{"formula": "CaWO4", "sg": "Cmcm", "xc": "r2SCAN meta-GGA", "volume per atom [Å³ per atom]": 16.6, "experiment": "CaWO4 (I41/a): volume = 13.02 Å³/atom (298 K, diffraction)"}
{"formula": "YC7I2", "sg": "C2/m", "xc": "r²SCAN+rVV10", "enthalpy of formation [eV atom⁻¹]": -0.42}
{"formula": "Rb2Pb2O3", "sg": "I213", "xc": "r2SCAN meta-GGA", "density [g/cm^3]": 6.25, "decomposition energy ΔE_d (compound minus competing phases) [meV per atom]": -58, "E_coh [eV atom⁻¹]": 3.63}
{"formula": "Zn(ClO4)2", "sg": "R-3", "xc": "HSE06 hybrid DFT", "calculated energy band gap [eV]": 7.10}
{"formula": "CsInBr4", "sg": "I-4", "xc": "r2SCAN meta-GGA", "total magnetic moment per atom [μB/atom]": 0.00}
{"formula": "cubic double perovskite Sr2MnTeO6", "xc": "r²SCAN+U", "max. atomic moment [μ_B]": 4.13, "magnetization [T]": 0.00, "lowest energy among non-FM spin configurations, referenced to FM [meV per magnetic atom]": -44}
{"formula": "(AsClF2)(AsCl2F)", "sg": "P1", "xc": "r²SCAN+rVV10", "calculated smallest direct band-gap energy E_g,dir [eV]": 4.80}
{"formula": "LiSn2As2", "sg": "R-3m", "xc": "r2SCAN meta-GGA", "enthalpy of formation [eV atom⁻¹]": -0.29}
{"formula": "tetragonal Heusler Rh2MnSb", "xc": "r²SCAN+rVV10", "max. atomic moment [μ_B]": 3.95, "magnetization [T]": 0.86, "magnitude of the spin polarization at the Fermi level [%]": 4, "lowest energy among non-FM spin configurations, referenced to FM [meV per magnetic atom]": 17}
{"formula": "CrO3", "sg": "Ama2", "xc": "r²SCAN+rVV10", "total magnetic moment per atom [μB/atom]": 0.00}
{"formula": "La2Se2S", "sg": "Pnma", "xc": "HSE06 hybrid DFT", "enthalpy of formation [eV atom⁻¹]": -2.32}
{"formula": "Rb2ZnS2", "sg": "Ibam", "xc": "r2SCAN meta-GGA", "enthalpy of formation [eV atom⁻¹]": -1.25}